r2SCAN run on rhombohedral Zr₃WRe₅ intermetallic (space group R3̄m) finished: cell volume per atom = 17.6 Å3/atom
HSE06 run on orthorhombic K₃MoO₅H (space group Pnma) finished: formation energy = -1.89 eV atom⁻¹
PBEsol run on tetragonal NbSc₄Sr₂Ba₃O₁₃ (space group P4/mmm) finished: formation energy = -3.19 eV atom⁻¹
a fit to the RPA's screening (on r2SCAN's bands) run on monoclinic TiGa₄InSc₃ZnO₁₅ (space group C2) finished: reciprocal screening length = 1.39 Å⁻¹
r2SCANh run on cubic ZnBe₃Te₄ (zinc beryllium telluride) (space group P4̄3m) finished: calculated band-gap energy = 2.77 eV
r2SCAN run on monoclinic AgTeO₃ (space group P2₁/m) finished: calculated lowest direct bandgap = 1.81 eV
a fit to the RPA's screening (on r2SCAN's bands) run on orthorhombic bismuth metasilicate (space group Cmc2₁) finished: reciprocal screening length = 1.35 Å⁻¹
r2SCAN run on triclinic HoMo₁₅C₈ (holmium molybdenum carbide) (space group P1) finished: formation energy = -0.13 eV atom⁻¹
r2SCAN with the RPA's correction run on ScPt7 (space group Fm-3m), neutral Pt vacancy finished: V_Pt formation energy (RPA-corrected) = 1.48 eV
r2SCAN, from the Fermi surface run on TiRe2FeAl2 (space group C2/m) finished: average plasma frequency = 2.92 eV
r2SCAN+rVV10 run on arsenopyrite-type FeSbS finished: cell volume per atom = 16.3 Å3/atom [measured: volume 16.59 Å³/atom (diffraction)]
r2SCAN+U+rVV10 run on trigonal MnHfMoO₇ (manganese hafnium molybdenum oxide) (space group P3̄) finished: ρ_calc = 5.78 g/cm3, energy relative to the most stable decomposition products = 66 meV/atom
r2SCAN+D4 run on triclinic TiVO₄F·H₂O (space group P1) finished: magnetic moment per atom = 0.00 μB/atom
HSE06 run on tetragonal YAgTe₂ (yttrium silver telluride) (space group P4̄2₁m) finished: calculated band-gap energy = 1.45 eV
r2SCAN run on Y2Mn3Al9 (space group Cmcm), (221) surface finished: surface energy per unit area = 1.55 J/m^2
r2SCAN+rVV10 run on YInS2 (space group C2/m) finished: bulk modulus = 42 GPa
r2SCAN run on Sc3AlN2 (space group P63/mmc), (20-21) surface finished: surface energy per unit area = 1.50 J/m^2
r2SCAN run on tetragonal Sc₂CaSrSb₂S₂ (space group I4/mmm) finished: bulk modulus = 60 GPa
r2SCAN run on orthorhombic MgRe₂N₄ (magnesium rhenium nitride) (space group Pnnm), (310) facet finished: surface energy per unit area = 2.06 J/m^2
r2SCAN run on monoclinic PrPd₃Be₂ intermetallic (space group C2/m) finished: formation energy = -0.57 eV atom⁻¹
r2SCAN run on monoclinic Ta₇B₄C₆ (space group C2/m), spin-paired calculation finished: cell volume per atom = 10.3 Å3/atom
r2SCAN+rVV10 run on CaPbMgTe3 (space group P3m1) finished: formation energy = -1.11 eV atom⁻¹
HSE06 run on trigonal Ca₅V₄O₁₅ (calcium vanadium oxide) (space group P321) finished: calculated lowest direct bandgap = 3.01 eV
r2SCAN run on UPt3 (space group P63/mmc) finished: cell volume per atom = 17.8 Å3/atom [measured: volume 17.62 Å³/atom (diffraction)]